Calculated properties

We ran PBE on monoclinic Pd7Se2 (palladium selenide) (P21/c) and found that its calculated density is 10.31 g/cm3, its decomposition energy (negative if stable) is 14 meV/atom, its cohesive energy of the solid is 3.63 eV atom⁻¹ and its total density of states (TDOS) at E_F is 0.54 per eV per atom.
When Mn2SbTe (P-6m2) is calculated with r2SCAN (remark: the magnetic order is undecided), the largest local moment is 4.21 Bohr magnetons, the μ_0M is 0.00 T, the Fermi-level spin polarization magnitude is 0.0 % and the magnetic energy difference ΔE = E_other − E_FM (lowest-energy other order) is -2 meV per magnetic atom.
We ran PBE on rhombohedral Mn3P3N8 (R-3m) and found that its E_form is -0.17 eV atom⁻¹.
We ran r2SCAN on Li2FeGaO4 (I-42m) and found that its mean atomic volume is 10.8 Å^3/atom.
When tetragonal La2Ni2O5 (lanthanum nickel oxide) (P4/mmm) is calculated with r²SCAN+U, the calculated density is 7.05 g/cm3 and the decomposition energy (negative if stable) is 132 meV/atom.
We ran r2SCAN on tetragonal intermetallic Ti8Ni8In3 (P4/m) and found that its calculated density is 6.90 g/cm3, its decomposition energy (negative if stable) is 120 meV/atom, its cohesive energy of the solid is 4.62 eV atom⁻¹ and its total density of states (TDOS) at E_F is 0.59 per eV per atom.
When YSbO4 (P2/c) is calculated with r2SCAN, the bulk elastic modulus is 122 GPa.
When Mn3VF8 (Cmmm) is calculated with r²SCAN+U, the E_form is -2.96 eV atom⁻¹.
We ran a learned potential (on structures that it relaxed and DFT didn't) on tetragonal Mg2SbN3 (P42/mnm) (ion: Mg, by: vacancy, directions: 1) and found that its ML-potential V_Mg hopping barrier E_mig for the easiest percolating pathway is 1.29 eV.
We ran r2SCAN on thallium jarosite (TlFe3(SO4)2(OH)6) and found that its theoretical bandgap is 1.17 eV.
When rhombohedral LuAuO2 (lutetium gold oxide) (R-3m) is calculated with r²SCAN+rVV10, the calculated density is 10.77 g/cm3, the decomposition energy (negative if stable) is 83 meV/atom and the cohesive energy of the solid is 5.92 eV atom⁻¹.
We ran r2SCAN on rhombohedral RaPbBr4 (radium lead bromide) (R-3m) and found that its mean atomic volume is 37.1 Å^3/atom.
When rhombohedral Ba2AcNbO6 (barium actinium niobium oxide) (R-3) is calculated with r2SCAN, the calculated density is 6.83 g/cm3 and the cohesive energy of the solid is 6.35 eV atom⁻¹.
We ran PBE on LuNiSi2 (Cmcm) and found that its total magnetic moment per atom is 0.00 μB/atom.
When tetragonal TlAg2PSe4 (I-42m) is calculated with HSE06, the theoretical minimum vertical gap between the valence and conduction bands is 1.82 eV.
When rhombohedral KIrF6 (potassium iridium fluoride) (R-3) is calculated with r2SCAN, the calculated density is 4.91 g/cm3, the decomposition energy (negative if stable) is -60 meV/atom and the cohesive energy of the solid is 3.80 eV atom⁻¹.
We ran r2SCAN on monoclinic Sr2Cu(OH)6 (P21/c) and found that its mean atomic volume is 9.5 Å^3/atom. In the lab, it shows a volume of 9.61 Å³/atom (296 K, diffraction).
When hexagonal CoH (cobalt hydride) (P63mc) is calculated with r2SCAN, the mean atomic volume is 6.9 Å^3/atom.
We ran r2SCAN on tetragonal Ni2ZnSe (nickel zinc selenide) (I4/mmm) and found that its E_form is 0.10 eV atom⁻¹.
We ran TASK on trigonal KGaF3 (potassium gallium fluoride) (P-3m1) and found that its theoretical energy difference ΔE_g between the smallest direct and fundamental band gaps in TASK is 0.09 eV.
We ran r2SCAN on PdBi (I41/a) and found that its E_form is -0.19 eV atom⁻¹.
When rhombohedral Th2IrS (thorium iridium sulfide) (R-3m) is calculated with r2SCAN, the mean atomic volume is 25.8 Å^3/atom.
We ran HSE06 on orthorhombic ScPtP (scandium platinum phosphide) (Pnma) and found that its theoretical bandgap is 0.00 eV.
We ran HSE06 on tetragonal YNi4P2 (yttrium nickel phosphide) (P42/mnm) and found that its theoretical bandgap is 0.00 eV.
When monoclinic Bi3Al2Te3I2Br7 (Cm) is calculated with rev-vdW-DF2, the theoretical minimum vertical gap between the valence and conduction bands is 1.52 eV.
We ran PBE on CoBe (Pm-3m) (no spin) and found that its bulk elastic modulus is 202 GPa.
When trigonal Li3LuI6 (lithium lutetium iodide) (P-31m) is calculated with r²SCAN+rVV10, the mean atomic volume is 32.3 Å^3/atom.
We ran r2SCAN on hexagonal intermetallic CrRu2Os2 (P63/mmc) and found that its total magnetic moment per atom is 0.00 μB/atom.
When Li2BaSiTe4 (I-42m) is calculated with PBE, the theoretical minimum vertical gap between the valence and conduction bands is 0.72 eV.
We ran r2SCAN on monoclinic AgTi2S4 (silver titanium sulfide) (C2/m) and found that its calculated density is 4.12 g/cm3, its decomposition energy (negative if stable) is 19 meV/atom, its cohesive energy of the solid is 4.71 eV atom⁻¹ and its total density of states (TDOS) at E_F is 0.55 per eV per atom.
We ran r2SCAN on orthorhombic PbPdO2 (lead palladium oxide) (Imma) and found that its shear modulus of elasticity is 22 GPa and its Young modulus is 60 GPa.
When NiAs-type MnSe is calculated with HSE06, the theoretical bandgap is 2.21 eV. In the lab, MnSe (NaCl type, Fm-3m) shows a band gap of 2.5 eV.